Sc5Al2N7 (R-3m); PET-OMAD-S+D3(BJ) (machine-learned potential); lowest Γ-point phonon frequency excluding acoustic modes (imaginary reported as negative): 94.90 1/cm
alpha-CsPbI3 (Pm-3m); PBE+D3(BJ) (remark: without LO-TO splitting); top zone-centre optical mode: 73 1/cm
W2MoSi6 (C222), +0.8% biaxial strain in the (100) plane; r2SCAN meta-GGA; longest Mo bond length in the first coordination shell: 2.699 Å; lattice strain perpendicular to the (100) planes: -0.375 %
Ga2BAs3 (P3m1), +1% biaxial strain in the (0001) plane; MACE-MPA-0 (machine-learned potential); E(ε) − E(0): 1.901 meV atom⁻¹; avg. in-plane stress (+ = tension): 1.470 GPa
Ti4NbN5 (R-3m), +1.6% uniaxial strain along [0001]; DFT (PBE); theoretical bandgap energy: 0.00 eV
CdI2-type hafnium(IV) selenide, +1% biaxial (0001) strain at constant perpendicular cell length; vdW-DF2; lowest Γ-point phonon frequency excluding acoustic modes (imaginary reported as negative): 63.18 1/cm
tungsten diphosphide (#194); DFT (PBE); volume per atom: 16.8 A^3/atom [observed: WP2 (Cmc21): volume 14.64 Å³/atom (diffraction)]
hafnium(IV) telluride (#164), uniaxially strained by +1.2% along [0001]; rev-vdW-DF2; electronic DOS in a window of about ±0.2 eV centered on the Fermi energy: 0.243 states/eV per atom; mean magnitude of the group velocity on the Fermi surface: 4.291 10⁵ m/s; E(ε) − E(0): 0.448 meV atom⁻¹; σ (uniaxial, tension positive): 0.340 GPa
CoCuSb6 (#31), uniaxially strained by +4.5% along [010]; PBE+D3(BJ); longest Co bond length in the first coordination shell: 2.691 Å; mean transverse normal strain: -2.010 %
Li2PbZrSe4 (#25); DFT (PBE); theoretical direct band gap: 0.450 eV
HfTa2Nb2N5 (I4mm); MACE-MPA-0 (machine-learned potential); C44: 77.79 GPa; Poisson's ratio (Voigt–Reuss–Hill average): 0.351; isotropic aggregate VP: 6.381 km s⁻¹; transverse sound velocity vt of the polycrystalline aggregate: 3.058 km s⁻¹; Debye characteristic temperature from elastic data: 458.1 K
OsRh3B8 (#38), -1.6% biaxial strain parallel to (001); DFT-LDA; volume per atom: 8.7 A^3/atom
cubic BaCl2 (Fm-3m), -0.75% uniaxial strain along [001]; HSE06@PBE; theoretical bandgap energy: 6.72 eV
GeBi4Te7 (#164); SCAN; theoretical direct band gap: 0.393 eV [observed: band gap 0.21 eV (electrical resistivity)]
BiScO3 (R3c); vdW-DF-C09; formation energy per atom: -2.64 eV per atom
MgHg2SeTe2 (#156), using the MgCd2SeTe2 cell parameters; r2SCAN meta-GGA; VRH shear modulus G: 13.07 GPa; Hill-averaged Young's modulus: 35.69 GPa; C11: 65.56 GPa; C12: 36.12 GPa; C13: 30.71 GPa; C33: 70.32 GPa
titanium orthosilicate (#5); PBEsol+U (remark: doubtful); hole eff. mass (directional harmonic avg.): 1.706 mₑ
Ba2Mn3As2O2 (#119), uniaxially strained by -2% along [110]; MACE-MPA-0 (machine-learned potential); volume per atom: 20.9 A^3/atom
MnFe2 (#164), +0.75% biaxial strain parallel to (10-10); DFT (PBEsol); electronic DOS in a window of about ±0.2 eV centered on the Fermi energy: 1.300 states/eV per atom; mean magnitude of the group velocity on the Fermi surface: 2.614 10⁵ m/s; spin polarization ratio near the Fermi energy: 54.73 %; max. atomic spin moment ms: 2.077 Bohr magnetons
hafnium disulphide (#194); DFT-LDA (remark: doubtful: it includes the strain energy of another functional's geometry); energy relative to the 1T phase: 213.2 meV atom⁻¹
LaBi2FeO6 (#146); PET-OMat-S (machine-learned potential); lowest Γ-point phonon frequency excluding acoustic modes (imaginary reported as negative): 75.54 1/cm
In2GaAl2P5 (#8), -3% biaxial strain parallel to (001); DFT (PBE); cell length a: 12.91 Å; b-axis length: 3.893 Å; lattice constant c: 9.898 Å; crystal density: 3.819 g/cm³; average nearest-neighbor distance: 2.391 Å; shortest Al–X distance (X in the first shell): 2.340 Å
Tl5Te3 (#140), +1% biaxial strain parallel to (100); PET-OMat-S (machine-learned potential); E(ε) − E(0): 0.903 meV atom⁻¹; avg. in-plane stress (+ = tension): 0.409 GPa
TiHfSiN (#160); DFT (PBEsol); formation energy per atom: -1.19 eV per atom